Simulation summary

NbNO (I4_1md), -1.5% biaxial strain in the (001) plane by DFT-PBEsol -> strain energy per atom 5.878 meV per atom, mean biaxial stress (tension positive) -4.491 GPa
Ba2La2Ni4O11 (Cmmm) by PBE+U -> ΔEf -2.2 eV/atom
Fe7Pt8Ni (Cmmm) by SevenNet-0 (machine-learned potential) -> volume 14 Å³ per atom
CaCdC2O6 (R-3) by WC (remark: doubtful: it includes the strain energy of another functional's geometry) -> ΔEf -1.8 eV/atom
KScTi2O6 (P4/mmm) by MACE-MPA-0 (machine-learned potential) -> ΔEf -2.9 eV/atom
NbMoAs2 (Pmm2), +2% biaxial strain in the (010) plane by DFT-PBEsol -> volume 17 Å³ per atom
ordered Ta0.5Nb0.5Ru (P4mm) by WC -> computed energy gap 0.0 eV
Zn2SbI (P-6m2), at 0.5 GPa by DFT-PBEsol -> computed energy gap 0.0 eV
zinc blende Si0.5Ge0.5 (F-43m), at 6 GPa by PBEsol+D3(BJ) (remark: without LO-TO splitting) -> highest Γ-point phonon frequency 442 cm^-1; vs expt.: Si0.5Ge0.5 (diamond-type random alloy, Fd-3m): highest zone-centre phonon = 490 cm⁻¹ (film, 300 K, Raman scattering)
GaGe2SbTe5 (P3m1) by rVV10 -> ΔEf -0.1 eV/atom
ScMnCo (Amm2), -2% biaxial strain in the (100) plane by DFT-PBE -> a 8.363 Å, b lattice parameter 4.777 Å, lattice parameter c 8.096 Å, crystal density 6.523 g cm⁻³, mean distance to the closest neighbouring atom 2.487 Å, minimum first-shell distance around Mn 2.314 Å
ordered Ir2Ge0.75Si0.25 (Pmm2) by MACE-MPA-0 (machine-learned potential) -> wavenumber of the lowest-lying optical phonon at the Brillouin zone centre (negative if imaginary) -99.25 cm^-1
In2GaAl4P7 (Imm2), +1% biaxial strain in the (001) plane, other dimensions held by DFT-PBE -> hole conductivity effective mass (directional harmonic mean) 0.378 m0, strain energy per atom 2.215 meV per atom, mean biaxial stress (tension positive) 1.609 GPa
YScN2 (P4/mmm) by SCAN (remark: doubtful) -> CBM effective mass 0.23 m0
Zr2Cd (I4/mmm) by MACE-MPA-0 (machine-learned potential) -> volume 23 Å³ per atom
In2PSb (R-3m), +3% biaxial strain in the (0001) plane by PET-OMat-S (machine-learned potential) -> strain energy per atom 6.349 meV per atom, mean biaxial stress (tension positive) 1.576 GPa